First-principles data

Calculations on neutral V_S (site 3 of 4) in SnMo3S8 in P-6m2 (36-site supercell) with PBE+D3(BJ) yield a density of electronic states g(E) within roughly 0.4 eV on either side of the Fermi level of 0.163 states/eV per atom.
Calculations on PdNi in R-3m with vdW-DF2 yield a density of electronic states g(E) within roughly 0.2 eV on either side of the Fermi level of 1.478 states/eV per atom, a mean Fermi speed of 2.953 10⁵ m/s, a spin polarization P close to the Fermi level of -79.01 % and a highest spin moment of any atom of 0.780 Bohr magnetons.
In the lab, SnSe2 (P-3m1) shows an electron affinity of 5.18 eV (n-type). Calculations on a sheet of 1T-tin diselenide in P-3m1 (2 ML) with LDA yield an electron affinity of 5.62 eV.
With GGA-PBE, we obtain for a (10-10) slab of cobalt aluminide in R-3m (6.2 Å thick layer) a WF of 4.28 eV.
Calculations on ScAlGa in Imma with GGA-PBEsol yield a density of electronic states g(E) within roughly 0.4 eV on either side of the Fermi level of 0.505 states/eV per atom, a max. Γ phonon freq. (computed cell) of 438.7 cm-1 and a mixing energy relative to ScAl2 and ScGa2 in the Fd-3m structure of -22.91 meV/atom.
Measurements on bulk GaSe (P63/mmc) find a smallest direct gap of 1.97 eV (powder, diffuse reflectance). With PBE0@PBE, we obtain for a sheet of beta-GaSe in P63/mmc (1 layer) a theoretical direct band gap of 3.692 eV.
With GGA-PBE, we obtain for a (100) slab of MnP-type iridium monosilicide (5.6 Å thick layer) a density of electronic states g(E) within roughly 0.2 eV on either side of the Fermi level of 0.829 states/eV per atom.
Calculations on a (10-10) film of gallium antimonide (roughly 11 Å in thickness, outermost Sb sites occupied by P) with PBEsol+D3(BJ) yield an ionisation energy of 4.91 eV.
Measurements on unstrained BaTiO3 (tetragonal, P4mm) find a = 3.994, c = 4.022 Å (polycrystal, X-ray diffraction). With GGA-PBE, we obtain for tetragonal BaTiO3 in P4mm (under -1% of biaxial strain in the (001) plane) a lattice constant a of 3.951 Å and a c-axis length of 4.305 Å.
With r2SCAN+SOC, we obtain for the (10-10) surface of TaN in P63/mmc (7.7 Å film) (remark: doubtful: it includes the strain energy of another functional's geometry) a surface energy γ of 2.33 J m⁻².
Calculations on the (11-20) surface of SrCuP in P63/mmc (4.1 Å film) with r²SCAN yield an electron affinity of 2.28 eV.
Calculations on the (11-20) surface of GaAlNAs in P3m1 (3.5 Å film) with GGA-PBEsol yield an average nearest-neighbor distance ⟨dNN⟩ of 1.956 Å, a vertical distance between the film's topmost and bottommost nuclei of 2.941 Å and a smallest interatomic separation of 1.787 Å.
With PET-OMat-S (machine-learned potential), we obtain for MoReS4 in Pmmn (remark: doubtful: it includes the strain energy of another functional's geometry) a formation energy from the elements of -0.60 eV per atom.
Calculations on neutral V_Hf (site 2 of 2) in Hf3TiC4 in R-3m (32-atom cell, chemical potentials of the pure elements) with GGA-PBE yield a ΔEf of 9.43 eV.
Calculations on neutral O_i in monoclinic sodium hydroxide in P2_1/m (24-atom cell, chemical potentials of the pure elements) with GGA-PBE yield a ΔEf of 2.06 eV.
With PET-MAD-S 1.6 (machine-learned potential), we obtain for InAlNSb in R3m a VRH shear modulus G of 25.96 GPa, an isotropic Young's modulus in the Voigt–Reuss–Hill (VRH) scheme of 69.16 GPa, a C11 of 101.2 GPa, a C12 of 46.22 GPa, a C13 of 46.72 GPa and a C33 of 142.9 GPa.
In the lab, RbFe2As2 (I4/mmm) shows a band gap of 0 eV (a metal, no gap). With GGA-PBE, we obtain for RbFe2As2 in I4/mmm a theoretical bandgap of 0.00 eV.
Calculations on hafnium germanate in Cmmm with PBE0@PBE yield a theoretical direct band gap of 4.304 eV.
Calculations on neutral V_Na (site 1 of 2) in low-temperature Na2Ti3Cl8 (26-atom cell, chemical potentials of the pure elements) with r²SCAN yield a ΔEf of 1.52 eV.
With GGA-PBEsol, we obtain for BaSrAg4O4 in I-4m2 an effective mass of electrons of 0.54 m₀.
Calculations on Si substituting for Ga (site 3 of 3) in Ga3AlO6 in Cm (1 in 9) with r²SCAN (remark: doubtful: it includes the strain energy of another functional's geometry) yield a substitution energy E_sub of -0.03 eV.
Calculations on Ti_Sc in ScCuSi in P31m (1 of 9 replaced) with GGA-PBEsol yield a substitution energy E_sub of 0.49 eV.
With SevenNet-l3i5 (machine-learned potential), we obtain for neutral V_Ga (site 2 of 3) in InGa3O6 in R3 (40-atom cell, chemical potentials of the pure elements) a ΔEf of 8.44 eV.
Calculations on neutral Si_Al in AlNbCSi in R3m (28-site supercell) with LDA yield a density of electronic states g(E) within roughly 0.4 eV on either side of the Fermi level of 0.282 states/eV per atom.